First-principles data

formula  space group  system  method  remark  result  experimental value
ordered In0.4Ga0.6Sb  R3m, no. 160  -  LDA  -  volume 30.2 Å³ per atom  -
ordered Cd2Sn0.5Si0.5O4  P2/m, no. 10  -  PBE  -  volume 12.2 Å³ per atom  -
ScSbSe2Te  R3m  -  PBE+D3(BJ)  -  elastic constant C13 19.12 GPa; elastic constant C33 52.53 GPa; elastic constant C44 19.87 GPa; Poisson's ratio (Hill average) 0.252  -
Ni6Pd5Mn3As7  P-6, no. 174  -  PBE  -  net moment 0.25 μB per atom  -
CaCu5-type Cu5Y  -  -1.5% isotropic strain within the (0001) plane  PET-OMat-S (machine-learned potential)  -  volume 14.6 Å³ per atom  unstrained Cu5Y (P6/mmm): volume 14.81 Å³/atom (diffraction)
VS2 (vanadium disulfide)  -  freestanding sheet, biaxially strained in plane by +3%  PBE  -  electron affinity 5.87 eV  -
SbB2As3  P-6m2, no. 187  +2% isotropic strain within the (0001) plane  LDA  -  volume 21.5 Å³ per atom  -
SnTiS3Te  P3m1, no. 156  -0.5% isotropic strain within the (0001) plane  PBE+D3(BJ)  -  energy relative to the unstrained cell 0.579 meV/atom; mean in-plane stress, positive in tension -0.676 GPa  -
ordered HfS0.5Se0.5Te  Cm, no. 8  (100) in-plane biaxial strain of -3%, no out-of-plane cell relaxation  PBE+D3(BJ)  -  density of states within about 0.4 eV of the Fermi level 0.259 states/eV per atom; energy relative to the unstrained cell 16.83 meV/atom; mean in-plane stress, positive in tension -3.537 GPa  -
ordered W0.5Mo0.5N  P6_3/mmc, no. 194  [0001] axis strained uniaxially by +1.5%  PBEsol  -  volume 10.0 Å³ per atom  -
ordered NaTa0.5Nb0.5O3  R3, no. 146  -  HSE06  -  calculated band gap 4.09 eV  -
In3BP2As2  Pmm2  -  PBEsol  without LO-TO splitting  top optical phonon 583 cm⁻¹  -